Computed values

HSE06 gives KTlC₂O₆ in R-3 (remark: doubtful) a mean electron mass of 0.95 electron masses.
SevenNet-l3i5 (machine-learned potential) gives Cu₆PNbS₈ in P-4m2 a lowest optical phonon at the zone centre (negative if imaginary) of 38.87 cm⁻¹.
PBEsol gives Ca8Co in Fm-3m a volume of 36 Å³ per atom.
CHGNet 0.3.0 (machine-learned potential) gives Cu3Au-type CrPt₃ ((110) in-plane biaxial strain of -3%) a volume of 15 Å³ per atom. Measurements on unstrained CrPt3 (Pm-3m) find a volume of 14.52 Å³/atom (diffraction).
r2SCAN gives Nb₆C₃N in R3 a density of 7.850 g/cm³, a mean distance to the nearest neighbour of 2.156 Å, a lattice constant a of 5.426 Å, a lattice constant c of 15.12 Å and a mean distance from the Nb site to its 4 nearest neighbours of 2.198 Å.
r2SCAN gives scheelite-type YVO₄ a calculated band gap of 3.1 eV. Experiment gives YVO4 (I41/amd) a band gap of 3.5 eV (host of activated phosphor).
SOGGA11 predicts that ZrTa₃Si₂ in Fmm2 has a density of states within about 0.2 eV of the Fermi level of 0.598 states/eV per atom.
SG4 gives Sr₂Zr₂N₅ in P4/mmm an energy of formation of -0.8 eV per atom.
r2SCAN gives orthorhombic Cu2GeSe3 in Imm2 an energy of formation of -0.3 eV per atom. Experiment gives Cu2GeSe3 (Imm2) a formation enthalpy of -173.9 kJ/mol (298 K, EMF).
HSE06 predicts that NbPd2 in Immm has a calculated band gap of 0.0 eV.
optB88-vdW predicts that ZnPbSi₄N₂ in P-6m2 has an energy of formation of 0.2 eV per atom.
HSE06 gives CaNiSi2 in P63/mmc (+2% uniaxial strain along [0001], other dimensions held) a density of states within about 0.2 eV of the Fermi level of 0.248 states/eV per atom, an energy relative to the unstrained cell of 2.034 meV/atom and a uniaxial stress, positive in tension of 2.071 GPa.